compound & space group & case & method & result & lab value \\
\hline
BN & P-6m2 & - & rVV10 & ΔH$_f$ -1.3 eV/atom & BN (phase not stated): formation enthalpy = -60.7 kcal/mol (powder, 298 K, combustion calorimetry) \\
TiSi$_2$O$_6$ & C222 & (001) in-plane biaxial strain of -3% & DFT (PBE) & strain energy E$_s$ 10.21 meV/atom; mean in-plane normal stress in the tension-positive convention -3.248 GPa & - \\
CSi$_3$O$_8$ & P3m1 & - & MACE-MPA-0 (machine-learned potential) & frequency of the lowest Γ-point optical mode (negative values denote imaginary frequencies) -202.5 cm⁻¹ & - \\
Si2GeSn & Pmm2 & +3% biaxial strain in the (001) plane & DFT (PBE) & frequency of the lowest Γ-point optical mode (negative values denote imaginary frequencies) 83.15 cm⁻¹ & - \\
TiNbCN & P4/mmm & - & DFT (PBEsol) & a-axis length 3.076 angstrom; c lattice constant 4.327 angstrom; crystal density 6.768 g/cm3; average nearest-neighbour interatomic distance 2.163 angstrom & - \\
germanium selenide (GeSe) & P6$_3$/mmc & - & DFT (LDA) & B$_0$ 66 GPa & GeSe (Pnma): bulk modulus = 37.9 GPa \\
NiPdSi$_2$ & Pmn2$_1$ & (010) in-plane biaxial strain of +1% & PET-MAD-S 1.6 (machine-learned potential) & V/N 14 Å3/atom & - \\
germanium dioxide (GeO$_2$) & P6$_2$22 & at 6 GPa & DFT (LDA) & V/N 15 Å3/atom & GeO2 (P42/mnm) at ambient pressure: volume = 9.26 Å³/atom (diffraction) \\
TiZrHf$_2$O$_8$ & P-42m & +1.5% strain along [100], no Poisson relaxation & DFT (LDA) & calculated VBM–CBM gap 3.3 eV & - \\
Al$_4$LuSrGe$_4$ & P2/m & - & DFT (PBE) & ΔH$_f$ -0.4 eV/atom & - \\
ordered SnS$_{1.25}$Se$_{0.75}$ & Cm & - & MACE-MPA-0 (machine-learned potential) & ΔH$_f$ -0.4 eV/atom & - \\
ZrTiCrN$_3$ & Imm2 & (001) in-plane biaxial strain of +1% & SevenNet-0 (machine-learned potential) & V/N 11 Å3/atom & - \\